First-principles data

## rock-salt zirconium(III) nitride in Fm-3m
DFT (r2SCAN) results
volume: 12.1 Å³ per atom
experimental value: volume = 11.99 Å³/atom (diffraction)

## MnP-type PdGe in Pnma
DFT (PBE) results
volume: 16.6 Å³ per atom
experimental value: volume = 15.75 Å³/atom (diffraction)

## molybdenum in Im-3m
DFT (PBE) results
volume: 15.7 Å³ per atom
experimental value: volume = 15.58 Å³/atom (diffraction)

## AlGaIn4N6 in Cm, #8
DFT (r2SCAN) results
volume: 13.8 Å³ per atom